When C4N5S3 (P-1) is measured, the volume is 14.26 Å³/atom (293 K, diffraction). We ran rVV10 on C4N5S3 (P-1, No. 2) and found that its mean atomic volume is 13.6 Å³ per atom.
We ran r²SCAN+rVV10 on ordered Cd0.2Mg0.8S0.4Se0.6 (Imm2, No. 44) and found that its calculated smallest direct gap is 2.705 eV.
When intermetallic CrMoRu6 (P-6m2, No. 187) (+2% axial strain in the [11-20] direction) is calculated with DFT-r2SCAN, the c-axis lattice parameter is 4.242 Å, the density ρ is 11.47 g/cm³, the mean distance to the closest neighbouring atom is 2.630 Å, the minimum distance from Mo to its nearest neighbors is 2.642 Å, the d_max from Mo to its first coordination shell is 2.762 Å and the ⟨ε⊥⟩ is -0.521 %.
When ordered Ta0.25Nb0.75N (C2/c, No. 15) is calculated with SCAN (remark: doubtful: it includes the strain energy of another functional's geometry), the total-energy difference E − E(ordered Pmm2) is -2.112 meV atom⁻¹.
We ran DFT-r2SCAN on HfZr3NbN5 (hafnium zirconium niobium nitride) (Imm2, No. 44) (under +6.75% shear between [001] and [010]) and found that its near-Fermi-level density of states (DOS, window half-width ≈ 0.2 eV) is 0.358 states/eV per atom, its E_strain is 19.44 meV atom⁻¹ and its shear component of the stress tensor is 7.717 GPa.
When Sr2RhFeSi2 (strontium rhodium iron silicide) (P-4m2, No. 115) is calculated with PBEsol+SOC, the near-Fermi-level density of states (DOS, window half-width ≈ 0.2 eV) is 0.741 states/eV per atom.
We ran DFT-r2SCAN on ordered Cd0.5Mg0.5Se0.5Te0.5 (R3m, No. 160) (remark: without LO-TO splitting) and found that its highest phonon wavenumber at q = 0 (without LO–TO splitting) is 241 cm⁻¹.
When Ni3InSnS2 (nickel indium tin sulfide) (R-3m, No. 166) (under biaxial strain of +1.5% in the (0001) plane, other dimensions fixed) is calculated with DFT-HSE06, the near-Fermi-level density of states (DOS, window half-width ≈ 0.2 eV) is 0.309 states/eV per atom, the E_strain is 3.848 meV atom⁻¹ and the mean in-plane stress σ∥ (positive = tensile) is 2.492 GPa.
We ran DFT-HSE06 on Ba3SSe2 (Immm) (+4.5% shear strain between [001] and [100]) and found that its calculated smallest direct gap is 3.077 eV, its hole conductivity effective mass (directional harmonic mean) is 0.524 m₀, its E_strain is 8.186 meV atom⁻¹ and its shear component of the stress tensor is 1.660 GPa.
We ran MACE-MPA-0 (machine-learned potential) on La2Ni4CoSi3 (lanthanum nickel cobalt silicide) (P-4m2, No. 115) (under +1.8% shear between [100] and [001]) and found that its E_strain is 0.673 meV atom⁻¹ and its shear component of the stress tensor is 0.741 GPa.
When Pt2CoPdNi4Si4 (Pmm2, No. 25) is calculated with DFT-r2SCAN, the density ρ is 10.23 g/cm³ and the mean distance to the closest neighbouring atom is 2.288 Å.
In experiments on unstrained MoSi2 (I4/mmm), the volume is 13.42 Å³/atom (diffraction). When β-MoSi2 (P6_222, No. 180) (-0.5% axial strain in the [11-20] direction) is calculated with DFT-PBEsol, the mean atomic volume is 13.2 Å³ per atom.
We ran DFT-r2SCAN on ZrGeSi2O8 (Pm) and found that its density ρ is 5.125 g/cm³, its mean distance to the closest neighbouring atom is 1.835 Å, its cell length a is 4.385 Å, its unit-cell edge length b is 2.871 Å, its c-axis lattice parameter is 8.957 Å and its lattice angle β of the conventional cell is 90.03 degrees.
When Sc5PdSi4 (scandium palladium silicide) (P4/mmm, No. 123) is calculated with PET-OMat-S (machine-learned potential) (remark: doubtful: the cell is unstable against strain in DFT), the elastic stiffness constant C11 is 73.56 GPa, the elastic stiffness constant C12 is 150.0 GPa, the elastic stiffness constant C13 is 61.30 GPa, the elastic stiffness constant C33 is 126.5 GPa and the elastic stiffness constant C44 is 24.78 GPa.
We ran DFT-HSE06 on Sc3Si (Pm-3m) and found that its near-Fermi-level density of states (DOS, window half-width ≈ 0.4 eV) is 1.252 states/eV per atom.
We ran DFT-r2SCAN on Cd3GeO (Pm-3m, No. 221) and found that its calculated E_gap is 0.00 eV.